Simulation summary

KCl, Cl-site Se (Se_Cl), substitution level 1/16 by GGA-PBE (remark: doubtful) -> largest single-site spin moment (m_max) 0.715 μ_B
RhK2F6, (10-10)-oriented film, ≈10-Å-thick layer by HSE -> largest single-site spin moment (m_max) 0.794 μ_B
GeCrTe3 [No. 148], ultrathin sheet, 2 ML by LDA -> largest single-site spin moment (m_max) 2.839 μ_B, hole effective mass (harmonic mean over directions) 0.212 m_e
CrRb2F6 [No. 225] by GGA-PBEsol -> largest single-site spin moment (m_max) 1.884 μ_B
wolframite WNiO4(001), 9.8 Å thick layer by GGA-PBEsol -> largest single-site spin moment (m_max) 1.515 μ_B
MoVTa2O6 [No. 146] by r2SCAN+rVV10 -> largest single-site spin moment (m_max) 2.175 μ_B
FeBiO2S [No. 99] by GGA-PBE -> largest single-site spin moment (m_max) 3.384 μ_B
Sn2VTaS6TeSe [No. 156] by HSE03 -> largest single-site spin moment (m_max) 1.628 μ_B
CdCl2-type CoCl2 [R-3m], sheet, 4 layers by PBE+U -> largest single-site spin moment (m_max) 2.654 μ_B
ScY3O6 [No. 146], Y-site Hf (Hf_Y) (site 3 of 3), substitution level 1/9 by GGA-PBE -> largest single-site spin moment (m_max) 0.193 μ_B
HgMnTe2(11-20) [No. 160], 4.5 Å thick layer by GGA-PBE (remark: not the ground state) -> largest single-site spin moment (m_max) 4.229 μ_B
O'3-NaNiO2 [C2/m], (100) surface, 5.0 Å film by GGA-PBEsol (remark: doubtful: the cells may differ in a second way, such as a distortion that only some of them made, so their differences needn't come from the stated change) -> largest single-site spin moment (m_max) 0.616 μ_B
NbTaTi2O8 [No. 21] by GGA-PBEsol -> largest single-site spin moment (m_max) 0.517 μ_B
NiFeLi2O4 [No. 119] by LDA -> largest single-site spin moment (m_max) 2.625 μ_B
PtMnS4 [No. 10], ultrathin sheet, 1 ML by GGA-PBE -> largest single-site spin moment (m_max) 2.913 μ_B
TeO3 [R-3c], N substituting for O, 1 in 24 by GGA-PBE (remark: doubtful) -> largest single-site spin moment (m_max) 0.606 μ_B
DyVO4 [I41/amd] by HSEsol -> largest single-site spin moment (m_max) 4.920 μ_B [experiment: ordered moment 9 μB (for Dy, 1.85 K)]
Na2MnCl4 [Pbam], (010) surface, 6.0 Å film by revPBE -> largest single-site spin moment (m_max) 4.661 μ_B
Co2Fe3(0001) [No. 166], 4.1 Å thick layer by LDA -> largest single-site spin moment (m_max) 2.553 μ_B
FeZrHf2Sc3Te2 [No. 38] by r²SCAN (remark: doubtful) -> largest single-site spin moment (m_max) 1.769 μ_B
MnAsO3(11-20) [No. 160], 8.2 Å thick layer by GGA-PBEsol -> largest single-site spin moment (m_max) 3.766 μ_B
alpha-V2CuO6(100), 13.3 Å thick layer by LDA (remark: doubtful) -> largest single-site spin moment (m_max) 0.228 μ_B
Sn2Se3S, Sn-site Al (Al_Sn) (next to 6 Se) in a sheet, substitution level 1/12 by GGA-PBE -> largest single-site spin moment (m_max) 0.044 μ_B
FePd [R-3m], (11-20) surface, 6.7 Å film by GGA-PBEsol (remark: doubtful: differences from other cells or methods may come from unequal k-meshes, smearings or other settings) -> largest single-site spin moment (m_max) 3.047 μ_B
layered perovskite MnK2F4(001), 6.6 Å thick layer by LDA -> largest single-site spin moment (m_max) 4.851 μ_B
VTiO4(100) [No. 65], 6.4 Å thick layer by LDA (remark: doubtful: differences from other cells or methods may come from unequal k-meshes, smearings or other settings) -> largest single-site spin moment (m_max) 0.603 μ_B
RuTiGe2O8 [No. 44] by GGA-PBEsol -> largest single-site spin moment (m_max) 1.056 μ_B, formation energy referenced to the Immm phases of TiRu3O8 and TiGe3O8 25.82 meV/atom
BiMnSbTe4 [No. 160] by LDA -> largest single-site spin moment (m_max) 4.548 μ_B
FePS3 [C2/m], sheet, 2 layers by GGA-PBE -> largest single-site spin moment (m_max) 3.208 μ_B
ZnMgF4 [No. 113], Zn-site Li (Li_Zn), substitution level 1/4 by GGA-PBE -> largest single-site spin moment (m_max) 0.105 μ_B
rhombohedral CrCl3 [No. 148] by LDA -> largest single-site spin moment (m_max) 2.737 μ_B [experiment: ordered moment 2.86 μB (for Cr, at 5.5 K, by neutron diffraction, on a single crystal)]
CuCdGeO4 [No. 26] by LDA -> largest single-site spin moment (m_max) 0.561 μ_B